Compound & Space group & Case & experiment & Functional & Remark & Result \\
\hline
kesterite Cu$_2$ZnSnS$_4$ & - & - & formation enthalpy -467.6 kJ/mol & PET-OMat-S+D3(BJ) (machine-learned potential) & - & formation energy -0.53 eV per atom \\
Ge5C3 & P3m1 & - & - & GFN1-xTB (tight binding) & - & elastic constant C33 74.85 GPa; elastic constant C44 6.77 GPa \\
Ta$_2$WSi$_6$ & C222 & - & - & PBEsol & - & density of states within about 0.2 eV of the Fermi level 0.288 states/eV per atom \\
Sr$_4$MoFe$_3$O$_{12}$ & P4/mmm & - & - & PBE & - & density of states within about 0.4 eV of the Fermi level 0.292 states/eV per atom; spin polarisation near the Fermi level -34.00 %; largest spin moment on one atom 3.235 μB \\
cubic diamond (C) & - & +1.5% uniaxial strain along [001] & unstrained C (diamond, Fd-3m): electronic permittivity 5.66 (square of optical refractive index), refractive index 2.38 (293 K, optical); unstrained C (graphite, P63/mmc): size of the birefringence 0.5 (single crystal) & PBE & - & lowest optical phonon at the zone centre (negative if imaginary) 1268 cm⁻¹; mean electronic relative permittivity 5.879; long-wavelength refractive index (mean over directions) 2.425; birefringence (extraordinary less ordinary index) 0.037 \\
Sc$_2$O$_3$ & R3m & at 4 GPa & Sc2O3 (cubic, Ia-3) at ambient pressure: density 3.86 g/cm³ (293 K) & r²SCAN & - & density 3.792 g/cm³; mean distance to the nearest neighbour 2.043 Å; shortest distance from Sc to another atom 1.967 Å \\
PbGe$_2$SiO$_8$ & C2 & - & - & MACE-MPA-0 (machine-learned potential) & - & shear modulus (Hill average) 17.48 GPa; Young's modulus (Hill average) 37.52 GPa \\
CdHgBr4 & P-4m2 & - & - & r²SCAN+rVV10 & - & hole mass (harmonic mean over directions) 0.769 m_e \\
ZrTa2Ni3Si6 & Immm & - & - & PBE & - & net magnetic moment 0.00 μB per atom \\
Ge$_2$SiN$_4$ & Pm & - & - & PBE & doubtful: it includes the strain energy of another functional's geometry & formation energy -0.29 eV per atom \\
Co2SbAsS2 & P21 & +0.8% biaxial strain in the (001) plane & - & PBE & doubtful & mean electron effective mass 3.03 electron masses \\
anti-ThCr2Si2-type La$_2$BiO$_2$ & - & - & - & PBEsol & - & volume 22.8 Å³ per atom \\
Hf2Ti2CN3 & R3m & +2% biaxial strain in the (0001) plane & - & LAK & - & density of states within about 0.2 eV of the Fermi level 0.372 states/eV per atom \\
Ag2VGeO5 & P4/nmm & - & - & PBE+U & - & formation energy -1.60 eV per atom \\
GaY$_2$BN$_4$ & P3m1 & - & - & LDA & - & calculated band gap 0.69 eV \\
TiTaWMo & Cmm2 & +0.8% biaxial strain in the (010) plane & - & PBE & - & density of states within about 0.2 eV of the Fermi level 1.128 states/eV per atom; energy relative to the unstrained cell 1.608 meV/atom; mean in-plane stress, positive in tension 2.004 GPa \\